formula  space group  case  measured  method  remark  net magnetization [μ_B/atom]
IrCo2Ni8  C2/m, No. 12  under uniaxial strain of -3% in the [010] direction  -  BEEF-vdW  -  0.80
LiCrS2  P-3m1, No. 164  -  -  PBEsol+SOC  not the ground state  0.75
Co5Al7  Amm2, No. 38  +3% [100]/[010] shear strain  -  HISS  doubtful: the cells may be in different spin or electronic states, so their differences needn't come from the stated change  0.51
Rh4NiCu5  P3m1, No. 156  -  -  DFT-PBEsol  doubtful  0.10
RbPuCO5  P63/mmc  -  -  HISS  -  0.38
Co6Sn5Al  Cmmm, No. 65  magnetic ordering: ferromagnetic  -  r2SCAN+rVV10  -  0.44
Re3Se2Te4  P-6m2, No. 187  -  -  r2SCAN+rVV10  -  0.29
KCoNiF6  Imma, No. 74  -  -  PBE+U  -  0.22
VCu8  I4/mmm, No. 139  under uniaxial strain of +3% in the [001] direction  -  DFT-PBEsol  not the ground state  0.26
Co7Pt  Fm-3m  +2% biaxial strain in the (001) plane  -  DFT-r2SCAN  -  1.71
NdCuIn3  I4mm, No. 107  -  -  DFT-HSE06  -  0.62
UPtSn  P-62m  +1.5% uniaxial strain along [1-100]  -  mBEEF  -  0.98
Fe3Pt4In  Pmmm, No. 47  -  -  DFT-r2SCAN  -  1.33
CrCu3  Pmmn, No. 59  +1% (001) biaxial strain  -  DFT-PBEsol  -  0.00
LaRu2FeO6  R3, No. 146  +2.4% (0001) biaxial strain  -  DFT-r2SCAN  -  0.70
spinel CoFe2O4  Fd-3m, No. 227  at a pressure of 1.5 GPa  CoFe2O4 (spinel, Fd-3m) at ambient pressure: saturation moment per atom 0.529 μB (0 K)  DFT-r2SCAN  doubtful: two programs disagree under PBEsol  1.86
langasite-type Sr3Fe3Si2NbO14  -  moments aligned in the same direction  -  DFT-HSE06  -  0.65
Gd2YMn4Sn4  Immm, No. 71  -  -  DFT-HSE06  not the ground state  2.78
CrRh3  Pm-3m, No. 221  +2% (001) biaxial strain  -  DFT-r2SCAN  -  0.45
Co3Pd  P-6m2, No. 187  cell parameters taken from Co3Ni  -  mBEEF  -  1.37
Nb2VSe4Te2  P3m1  -  -  optPBE-vdW  -  0.12
MnBiO4  I41/amd, No. 141  moments aligned in the same direction  -  LDA+U  -  0.33
Ti2CoCu  P4/mmm  -  -  v2-sregTM  -  0.07
SrFe2O6  P-31m, No. 162  -  -  DFT (LDA)  not the ground state  0.65
FeAu  P4/mmm, No. 123  -  -  rSCAN  -  1.54
cubic perovskite SrFeO3  -  -  saturation moment per atom 0.7 μB (in a saturating field, 4 K, pulsed-field magnetization along [111])  WC  -  0.68
Ti3Co5Al4  Pmm2  -  -  AM05  -  0.06
MgY5Mn3Ni3  Imm2, No. 44  cell parameters taken from MgSc5Mn3Ni3  -  HISS  -  0.87
CaReF6  R-3  -2.4% uniaxial strain along [0001], other dimensions held  -  DFT-HSE06  -  0.38
Sc8Mn3SnN2  Amm2, No. 38  cell parameters taken from Sc8SnGe3N2  -  DFT-PBEsol  -  0.51
Ru3Ge  Pm-3m, No. 221  -  -  r2SCAN+SOC  -  0.85
FeBiO  R-3m  -  -  DFT-PBEsol  doubtful: it relaxed to a cell whose proportions differ from the given one's by over 8%  1.22